DFT results

- ZnTe [Pmmn]: TM computed widest gap near the Fermi level 1.515 eV, computed gap between filled and empty levels 1.515 eV [experiment: ZnTe (cubic, F-43m): band gap 2.25 eV (300 K)]
- Ga6PAs2Sb3 [P1]: hybrid DFT (HSE06) computed widest gap near the Fermi level 0.280 eV, computed gap between filled and empty levels 0.280 eV
- monoclinic Al2S3 [#12], neutral Al vacancy defect (v_Al) (6-fold site), simulation box of 60 atoms: hybrid DFT (HSE06) computed widest gap near the Fermi level 1.950 eV, computed gap between filled and empty levels 0.000 eV, net spin moment of the cell 3 μB, largest spin moment on one atom 0.449 μB [experiment: undoped Al2S3 (P61): band gap 4.1 eV]
- trigonal Bi2UO6 [#164]: BLYP+U computed widest gap near the Fermi level 2.159 eV, computed gap between filled and empty levels 2.159 eV
- tetragonal CdSc2Se4 [#141], Ca-for-Sc substitution (Ca_Sc), 1 out of 8: hybrid DFT (HSE06) computed widest gap near the Fermi level 1.358 eV, computed gap between filled and empty levels 0.000 eV
- monoclinic WNiO4 [#13], Fe-for-Ni substitution (Fe_Ni), 1 out of 4: hybrid DFT (HSE06) (remark: doubtful) computed widest gap near the Fermi level 1.181 eV [experiment: undoped WNiO4 (wolframite, P2/c): band gap 2.97 eV]
- monoclinic H2Ti6O13 [#12], neutral Ti vacancy defect (v_Ti) (site 3 of 3), simulation box of 42 atoms: MS1 (remark: doubtful) computed widest gap near the Fermi level 1.562 eV
- orthorhombic ordered In0.875Ga0.125P [#42], neutral antisite P on the In sublattice (P_In) (site 2 of 3), simulation box of 32 atoms: hybrid DFT (HSE06) computed widest gap near the Fermi level 0.551 eV, computed gap between filled and empty levels 0.460 eV
- Li2Ti6O13 [C2/m], N substituting for O (site 2 of 7), 7.69% N: hybrid DFT (HSE06) computed widest gap near the Fermi level 1.832 eV, computed gap between filled and empty levels 1.613 eV, net spin moment of the cell 1 μB, largest spin moment on one atom 0.611 μB [experiment: undoped Li2Ti6O13 (C2/m): band gap 3.52 eV (powder)]
- CaCuF5 [C2/c]: r2SCAN+D3(BJ)-ATM (remark: not the ground state) computed widest gap near the Fermi level 5.122 eV, computed gap between filled and empty levels 0.510 eV
- monoclinic InNaRb2I4 [#10], Te-for-I substitution (Te_I) (next to 2 In, 1 Na and 3 Rb), 1 out of 16: r2SCAN0 computed widest gap near the Fermi level 2.281 eV, net spin moment of the cell 1 μB, largest spin moment on one atom 0.276 μB
- triclinic ordered In0.125Ga0.625Al0.25Sb [#1], neutral antisite Ga on the Al sublattice (Ga_Al) (site 1 of 2), simulation box of 32 atoms: hybrid DFT (HSE06) computed widest gap near the Fermi level 0.576 eV, computed gap between filled and empty levels 0.576 eV
- Tl2MnSiSe4 [I-42m]: HISS (remark: not the ground state) computed widest gap near the Fermi level 1.192 eV, computed gap between filled and empty levels 1.192 eV, largest spin moment on one atom 4.593 μB
- orthorhombic SnRb2Te5 [#69], Sb-for-Te substitution (Sb_Te) (6-fold site), 1 out of 20: DFT-PBEsol (remark: doubtful) computed widest gap near the Fermi level 0.203 eV
- Cs2NaIrCl6 [P-3m1], O substituting for Cl, 1 in 18: DFT (r2SCAN) (remark: doubtful) computed widest gap near the Fermi level 0.764 eV
- SrB2PtO6 [R-3]: hybrid DFT (HSE06) computed widest gap near the Fermi level 4.119 eV, computed gap between filled and empty levels 4.119 eV
- orthorhombic SnAg2RaS4 [#23], neutral S vacancy defect (v_S), simulation box of 32 atoms: hybrid DFT (HSE06) computed widest gap near the Fermi level 1.874 eV, computed gap between filled and empty levels 1.874 eV
- rhombohedral Zn7S5SeTe [#160], neutral S interstitial (S_i), simulation box of 42 atoms: TPSSh computed widest gap near the Fermi level 1.887 eV, computed gap between filled and empty levels 1.887 eV
- cubic VCsF3, neutral H in an interstitial position (H_i), simulation box of 30 atoms: DD-r2SCANH computed widest gap near the Fermi level 5.111 eV, computed gap between filled and empty levels 5.111 eV, net spin moment of the cell 1 μB, largest spin moment on one atom 2.508 μB
- orthorhombic CsB2TaO6 [#31]: r2SCAN+D3(BJ)-ATM computed widest gap near the Fermi level 3.939 eV, computed gap between filled and empty levels 3.939 eV
- rhombohedral ZnLi4N2 [#166], neutral O in an interstitial position (O_i), simulation box of 28 atoms: hybrid DFT (HSE06) computed widest gap near the Fermi level 2.013 eV, computed gap between filled and empty levels 2.013 eV
- orthorhombic PdTl2FBr3 [#38]: HISS (remark: doubtful) computed widest gap near the Fermi level 2.068 eV
- MgAl6HfN8 [C2/m]: DFT-PBEsol computed widest gap near the Fermi level 1.287 eV, computed gap between filled and empty levels 1.287 eV
- trigonal V2TiBaO8 [#164], S-for-O substitution (S_O) (1-fold site), 1 out of 24: DFT-PBEsol computed widest gap near the Fermi level 1.821 eV, computed gap between filled and empty levels 1.821 eV
- orthorhombic Al2In5PAs6 [#44]: HSE12 computed widest gap near the Fermi level 1.272 eV, computed gap between filled and empty levels 1.272 eV
- tetragonal ordered Cd0.5Zn0.5SiAs2 [#82], Hg-for-Zn substitution (Hg_Zn), 1 out of 8: r2SCAN0 computed widest gap near the Fermi level 2.636 eV, computed gap between filled and empty levels 2.636 eV
- rhombohedral TlKCl2 [#166], neutral Cl interstitial (Cl_i), simulation box of 28 atoms: DFT (LDA) computed widest gap near the Fermi level 3.217 eV, computed gap between filled and empty levels 0.000 eV
- monoclinic RuPS [#14], Te-for-S substitution (Te_S), 1 out of 12: DSH+SOC computed widest gap near the Fermi level 1.069 eV, computed gap between filled and empty levels 1.069 eV
- trigonal PdCsO6I [#149], neutral Kr in an interstitial position (Kr_i), simulation box of 27 atoms: rev-vdW-DF2 computed widest gap near the Fermi level 1.694 eV, computed gap between filled and empty levels 1.694 eV
- rhombohedral ordered Ga0.25Al0.75As0.5Sb0.5 [#160]: hybrid DFT (HSE06) computed widest gap near the Fermi level 0.533 eV, computed gap between filled and empty levels 0.533 eV
- berndtite (SnS2) [#164], B-for-Sn substitution (B_Sn), 1 out of 9: HSE06+D3(BJ) computed widest gap near the Fermi level 1.279 eV, computed gap between filled and empty levels 0.370 eV, net spin moment of the cell 1 μB, largest spin moment on one atom 0.237 μB [experiment: SnS2 (P-3m1): band gap 2.1 eV (n-type)]
- KTaO3 [Pm-3m]: evGW@r2SCAN computed widest gap near the Fermi level 3.235 eV, computed gap between filled and empty levels 3.235 eV [experiment: band gap 3.65 eV (perovskite, cubic, 77 K, second of two analyses, Faraday effect)]